Ga₃Al₄P₆As (Cm, no. 8) by HSE06 hybrid DFT → calculated largest eigenvalue gap in the neighborhood of the Fermi level 2.196 eV, calculated HOMO-LUMO gap 2.196 eV
BaH₂TeO₂F₄ (Pmn2₁, no. 31), bismuth at the tellurium position (Bi(Te)), 1 in 4 by HSE06 hybrid DFT → calculated largest eigenvalue gap in the neighborhood of the Fermi level 4.370 eV, calculated HOMO-LUMO gap 1.609 eV, M_tot per cell 1 μ_B, maximum local spin moment 0.167 μ_B [experiment: undoped BaH2TeO2F4 (Pmn21): optical gap = 5.9 eV]
Mg2CdZn2O5 (I-4m2), Au substituting for Mg, 1 in 10 by HSE06 hybrid DFT → calculated largest eigenvalue gap in the neighborhood of the Fermi level 1.017 eV, calculated HOMO-LUMO gap 1.016 eV, M_tot per cell 1 μ_B, maximum local spin moment 0.273 μ_B
CuBC4N4 (P-43m), Br substituting for N, 1 in 16 by r2SCAN+rVV10 (remark: doubtful: the cell isn't fully relaxed) → calculated largest eigenvalue gap in the neighborhood of the Fermi level 1.808 eV, calculated HOMO-LUMO gap 1.195 eV
zinc orthosilicate-V (Imma, no. 74) by HISS → calculated largest eigenvalue gap in the neighborhood of the Fermi level 5.429 eV, calculated HOMO-LUMO gap 5.429 eV [experiment: Zn2SiO4 (willemite, R-3): band gap = 5.4 eV]
CsTlIn₂I₄ (P2/m, no. 10) by r2SCAN0 → calculated largest eigenvalue gap in the neighborhood of the Fermi level 3.191 eV, calculated HOMO-LUMO gap 3.191 eV
Sr3CaHf4O12 (Pm), Ti substituting for Hf (site 2 of 2), 1 in 8 by HSE06 hybrid DFT → calculated largest eigenvalue gap in the neighborhood of the Fermi level 4.880 eV, calculated HOMO-LUMO gap 4.880 eV
PbBi₃Fe₃TiO₁₂ (P1, no. 1), neutral vacancy on the bismuth sublattice (V(Bi)) (site 2 of 3), 40-atom cell by N12-SX (remark: not the ground state) → calculated largest eigenvalue gap in the neighborhood of the Fermi level 1.626 eV, calculated HOMO-LUMO gap 1.626 eV, M_tot per cell 27 μ_B, maximum local spin moment 4.015 μ_B